Calculated properties

compound; space group; case; functional; remark; result; measured
RbFeO6I; P312; at 20 GPa; revPBE0; -; calculated bandgap energy 4.15 eV; -
S; P3221; under 0.5 GPa; OFR2; -; conduction-band effective mass 0.82 m_e; -
PdCoAu6; I4/mmm; -; PBEsol; doubtful; near-Fermi-level density of states (DOS, window half-width ≈ 0.2 eV) 0.812 states/eV per atom; -
TiCo; Pm-3m; biaxially strained by +2% in the (110) plane, cell otherwise fixed; PBEsol+SOC; -; "near-Fermi-level density of states (DOS, window half-width ≈ 0.2 eV) 1.160 states/eV per atom; largest atomic spin magnetic moment 0.779 Bohr magnetons; maximum absolute local orbital moment 0.030 Bohr magnetons"; -
SnSi4Ge5; Imm2; -; r2SCAN; -; formation enthalpy 0.06 eV atom⁻¹; -
Ga2SnSi3O11; P1; -; rev-vdW-DF2; -; volume per atom 13.8 Å³/atom; -
C6H6N2O2; Pna21; -; r2SCAN+D3(BJ); -; calculated minimum direct band gap 2.891 eV; -
MnGeN2; P63/mmc; -; HISS; -; "c13 105.8 GPa; c33 751.4 GPa; c44 154.0 GPa; largest atomic spin magnetic moment 2.918 Bohr magnetons; Poisson's ratio (Voigt–Reuss–Hill average) 0.204; longitudinal wave velocity of the polycrystalline aggregate 8.323 km/s"; MnGeN2 (Pna21): ordered moment = 3.5 μB (for Mn, 298 K)
LaBi2O4Cl; P4/mmm; -0.5% biaxial strain parallel to (001); r2SCAN; -; "lattice parameter a 3.936 angstrom; cell parameter along the c axis 9.174 angstrom; D_calc 7.668 g/cm³; average nearest-neighbor distance 2.422 angstrom; shortest Cl–neighbor distance in the first coordination shell 3.417 angstrom; maximum distance from Cl to its first-shell neighbors 3.936 angstrom"; unstrained LaBi2O4Cl (P4/mmm): a = 3.955, c = 9.127 Å (X-ray and neutron powder diffraction)
U2Cu4Bi5; I4/mmm; -; r2SCAN; not the ground state; "near-Fermi-level density of states (DOS, window half-width ≈ 0.4 eV) 0.708 states/eV per atom; spin polarization near EF 52.82 %; largest atomic spin magnetic moment 2.576 Bohr magnetons"; -
In2SSe2; I41md; at 2 GPa; SCAN; -; calculated bandgap energy 1.82 eV; -
Mn6SSe4Te; P3m1; on the lattice of Zn6SSe4Te; PBEsol; -; "near-Fermi-level density of states (DOS, window half-width ≈ 0.4 eV) 0.761 states/eV per atom; spin polarization near EF -48.27 %; largest atomic spin magnetic moment 4.189 Bohr magnetons"; -
NbS3; Cmcm; -; rVV10; -; volume per atom 19.0 Å³/atom; -
Ca2Mg2SiGe; Pmc21; -; r2SCAN; -; median energy of optical transitions 2.545 eV; -
Cd5S3Se2; Immm; [001], [100] shear strain component = +1.5%; PBEsol; -; "near-Fermi-level density of states (DOS, window half-width ≈ 0.2 eV) 0.203 states/eV per atom; elastic strain energy 0.626 meV/atom; shear stress 0.662 GPa"; -
Hg2Zn6SeSTe6; Cm; -; SevenNet-l3i5 (machine-learned potential); -; lowest zone-center optical phonon frequency (negative if imaginary) 24.18 cm⁻¹; -
Ba6NiAu; P-31c; -; PBEsol; -; near-Fermi-level density of states (DOS, window half-width ≈ 0.4 eV) 0.919 states/eV per atom; -
Ti5Te4; I4/m; +1.6% biaxial strain parallel to (100); r2SCAN-L; -; near-Fermi-level density of states (DOS, window half-width ≈ 0.2 eV) 0.828 states/eV per atom; -
Ge4SnO5; I4; -; r2SCAN; -; "D_calc 5.239 g/cm³; average nearest-neighbor distance 1.923 angstrom; lattice parameter a 8.056 angstrom; cell parameter along the c axis 4.779 angstrom; mean distance d_avg of the 6 nearest atoms from the Ge site 2.473 angstrom"; -
Sn3GeSi8; Cm; uniaxial [001] strain of -2.25%; PBEsol; -; volume per atom 24.8 Å³/atom; -
Zr3Ti3GaBi2; P-62m; +1.6% biaxial strain in the (0001) plane; MACE-MPA-0 (machine-learned potential); -; volume per atom 21.1 Å³/atom; -
AuTaF6; P42/mcm; constrained to the AgTaF6 lattice; PBEsol; -; "average nearest-neighbor distance 1.971 angstrom; mean distance d_avg of the 4 nearest atoms from the Au site 2.408 angstrom"; -
Zr2InN; P63/mmc; biaxially strained by +1.6% in the (0001) plane, cell otherwise fixed; r2SCAN; -; "average nearest-neighbor distance 2.507 angstrom; shortest N–neighbor distance in the first coordination shell 2.292 angstrom; maximum distance from N to its first-shell neighbors 2.292 angstrom"; -
Cd2Hg2Se3S; Pm; -; HSE06; -; "D_calc 6.546 g/cm³; average nearest-neighbor distance 2.613 angstrom; lattice parameter a 6.095 angstrom; unit-cell edge length b 4.318 angstrom; cell parameter along the c axis 8.626 angstrom; cell angle beta (conventional cell) 90.01 °"; -
IrCo2Ni; I4/mmm; -; vdW-DF-C09; -; "near-Fermi-level density of states (DOS, window half-width ≈ 0.2 eV) 1.457 states/eV per atom; average band velocity magnitude at EF 2.765 10⁵ m/s"; -
Co6PtNi; C2/m; uniaxial [100] strain of -1.2%; EAM (force field); -; "elastic strain energy 0.615 meV/atom; uniaxial stress (tension positive) -1.422 GPa"; -
SrPbMgH6; P3m1; -; PET-MAD-S 1.6 (machine-learned potential); -; "c44 16.83 GPa; Poisson's ratio (Voigt–Reuss–Hill average) 0.274; longitudinal wave velocity of the polycrystalline aggregate 3.340 km/s; polycrystalline transverse sound velocity 1.864 km/s; Debye temperature (elastic) 263.4 K"; -
In2Al4PSb5; P3m1; -; B1WC; -; "strong optical absorption onset E_onset at 10 μm⁻¹ 2.679 eV; reflectance (589 nm) 32.58 %; index of refraction n for 589 nm light 3.652; imaginary refractive index (589 nm) 0.169; index of refraction n for 193 nm light 1.091; imaginary refractive index (193 nm) 2.546"; -
PbCdSTe; R3m; under 0.5 GPa; HSE06; -; dilatation ΔV/V -0.879 %; -
NaMg2AlSeS3; Cm; -2% biaxial strain parallel to (010); PBEsol; doubtful; harmonic average of the effective mass of holes over crystal directions 1.539 m_e; -
Zn5SnSe4Te2; Pmm2; -; r2SCAN; -; volume per atom 22.3 Å³/atom; -
AlGaS2; Cm; -; PBEsol0; -; calculated minimum direct band gap 3.551 eV; -